Calculated properties

Ge2SiN4 (space group #11) (under biaxial strain of -1.5% in the (001) plane) was studied in GGA-PBEsol, where its cell length a equals 7.760 Å, its b equals 2.976 Å, its length of lattice vector c equals 7.949 Å, its crystal density equals 4.739 g/cm3, its average nearest-neighbour interatomic distance equals 1.768 Å and its minimum first-shell coordination distance d_min of N equals 1.729 Å.

An isolated sheet of CrCuO4 was studied in WC, where its workfunction equals 7.10 eV.

Within AM05, In2GaAs3 (space group #63) (external pressure of 6 GPa) is found to have a density of electronic states g(E) within roughly 0.4 eV on either side of the Fermi level of 0.458 states/eV per atom.

NiMnP (space group #189) ((0001)-plane biaxial strain: +3%, cell clamped out of plane) was studied in DFT-LDA, where its average nearest-neighbour interatomic distance equals 2.260 Å, its minimum first-shell coordination distance d_min of Mn equals 2.335 Å and its longest Mn–X distance (X = first-shell neighbor) equals 2.659 Å.

Sc5YN6 (space group C2/m) (+1% uniaxial strain along [100]) was studied in GGA-PBEsol, where its density of electronic states g(E) within roughly 0.4 eV on either side of the Fermi level equals 0.042 states/eV per atom, its energy relative to the unstrained structure equals 1.276 meV per atom and its uniaxial stress (tension positive) equals 3.437 GPa.

Within GGA-PBE, cubic TiSrO3 (uniaxial [110] strain of +1.2%) is found to have a cell volume per atom of 12.3 A^3/atom. In experiments on unstrained TiSrO3 (Pm-3m), the volume is 11.91 Å³/atom (diffraction).

Within HSE, an isolated sheet of ZnHgBr4 (using the HgZnCl4 cell parameters) is found to have a conduction band minimum below the vacuum level of 4.36 eV.

Within GGA-PBEsol, Al3As2Sb (space group #156) is found to have a cell volume per atom of 24.9 A^3/atom.

SnCu2Ag (space group #166) (external pressure of 1.5 GPa) was studied in r²SCAN, where its volume change equals -1.314 %.

TaFeLaNaO6 (space group #216) was studied in vdW-DF-C09 (remark: doubtful: it includes the strain energy of another functional's geometry), where its E_f equals -2.71 eV per atom.

ReMo2WS8 (space group #156) was studied in PBE+D3(BJ), where its cell volume per atom equals 17.2 A^3/atom.

Al4NiCoRu2 (space group #166) was studied in GGA-PBEsol, where its cell volume per atom equals 12.3 A^3/atom.